tetragonal lithium hexafluoroplatinate(IV) (Li2PtF6) [P42/mnm, #136], +3% biaxial strain in the (001) plane, other dimensions held by GGA-PBEsol → mean distance to the nearest neighbour 1.979 Å, shortest distance from Pt to its first shell of neighbours 1.955 Å, longest distance from Pt to its first shell of neighbours 1.960 Å
orthorhombic PtCo5Si3 [Amm2, #38] by PET-OMat-S (machine-learned potential) (remark: without LO-TO splitting) → top optical phonon 466 cm-1
tetragonal BaCaTi2O6 [P4/mmm, #123] by GGA-PBE → volume 12.4 Å³/atom
rhombohedral K2Ni3MnF12 [R-3m, #166] by PBE+U → largest spin moment on one atom 3.080 μB
LiNbO3-type manganese(II) titanate, +3% biaxial strain in the (0001) plane, other dimensions held by r²SCAN (remark: doubtful) → hole mass (harmonic mean over directions) 4.789 m_e
orthorhombic Pb2In2O5 [Ima2, #46] by RPBE (remark: doubtful: it includes the strain energy of another functional's geometry) → energy of formation -1.09 eV/atom
La2LuAlO6 [P4/mmm] by HSE06@PBE → calculated band gap 4.08 eV
hexagonal NaSnN [P63mc, #186], -2% uniaxial strain along [0001] by GGA-PBEsol → volume 17.0 Å³/atom; vs expt.: unstrained NaSnN (P63mc): volume 17.44 Å³/atom (220 K, diffraction)
rutile germania [P42/mnm, #136] by PET-OMat-S (machine-learned potential) (remark: without LO-TO splitting) → top optical phonon 780 cm-1; vs expt.: highest zone-centre phonon 870 cm⁻¹ (rutile, single crystal, nonpolarized backscattering Raman)
CuAu-ordered GaAs0.5P0.5 [P-4m2, #115] by GFN1-xTB (tight binding) (remark: without LO-TO splitting) → top optical phonon 296 cm-1
rhombohedral dysprosium aluminate (DyAlO3) [R-3c, #167], on the lattice of PrAlO3 by GGA-PBEsol → net moment 1.00 μB/atom
InAl2P2As [P3m1] by TPSS → volume 23.3 Å³/atom
PtNi3AuZn3 [P-4m2], +1.6% biaxial strain in the (100) plane by GGA-PBE → volume 13.5 Å³/atom
monoclinic ZrTi2NiSi4 [Pm, #6] by LAK (remark: doubtful: it includes the strain energy of another functional's geometry) → energy of formation -0.50 eV/atom
cubic Zn4SnSiO8 [F-43m, #216] by HSEsol → calculated band gap 3.15 eV
monoclinic Sr3Hf3Al16 [C2/m, #12] by AM05 (remark: doubtful: it includes the strain energy of another functional's geometry) → energy of formation -0.13 eV/atom
trigonal ordered Si0.5Sn0.5 [P3m1, #156] by LDA → volume 26.5 Å³/atom
orthorhombic CsAgO [Cmcm, #63] by rSCAN → hole mass (harmonic mean over directions) 0.702 m_e
trigonal Sr3GeS [P3m1, #156] by GGA-PBEsol → energy of formation -0.86 eV/atom
monoclinic ordered Ge0.875Sn0.125 [Cm, #8] by MACE-MPA-0 (machine-learned potential) → shear modulus (Hill average) 37.13 GPa, Young's modulus (Hill average) 94.02 GPa, Poisson's ratio (Hill average) 0.266, Vickers hardness (empirical estimate) 5.607 GPa, longitudinal speed of sound in a polycrystal 4.716 km/s, transverse speed of sound in a polycrystal 2.663 km/s
monoclinic WFeB8 [C2/m, #12] by PET-OMat-S (machine-learned potential) → energy of formation -0.09 eV/atom
monoclinic Hf2Si2SO7 [Cm, #8], +1.8% shear strain between [100] and [010] by r²SCAN → energy relative to the unstrained cell 0.680 meV/atom, shear stress 0.992 GPa
tetragonal CaAl2ZrO6 [P4/mmm, #123], on the lattice of SrAl2ZrO6 by GW (G0W0@PBE) → calculated band gap 3.11 eV
tetragonal Zn4P2S [P4/mmm, #123] by GGA-PBE → energy of formation 0.00 eV/atom
hexagonal Hf2N2S [P63/mmc, #194] by GGA-PBEsol → elastic constant C13 106.2 GPa, elastic constant C33 277.5 GPa, elastic constant C44 84.95 GPa, Poisson's ratio (Hill average) 0.310, longitudinal speed of sound in a polycrystal 5.349 km/s, transverse speed of sound in a polycrystal 2.809 km/s
orthorhombic MgCdZn2O4 [Ima2, #46] by PBEsol+D3 → hole mass (harmonic mean over directions) 0.594 m_e, energy relative to the Pm order -1.232 meV/atom
monoclinic Na6BiSbO8 [P2, #3] by GGA-PBE → calculated band gap 0.94 eV
rhombohedral ordered Sc0.5Ga0.5N [R-3m, #166] by GW (G0W0@PBE) → calculated band gap 2.60 eV
HfZrO4 [Pc], at 16 GPa by GLLB-SC → calculated smallest direct gap 7.531 eV
Li3PS4 [I-42m], +2% uniaxial strain along [110], other dimensions held by GGA-PBEsol (remark: without LO-TO splitting) → top optical phonon 524 cm-1
trigonal tin(IV) nitride (Sn3N4) [P31c, #159] by GGA-PBEsol → mean electron mass 0.09 m_e
hexagonal gallium antimonide (GaSb) [P63mc, #186], on the lattice of InSb by PBE+D3 → calculated band gap 0.00 eV; vs expt.: unstrained GaSb (F-43m): band gap 0.8 eV (80 K, optical absorption edge)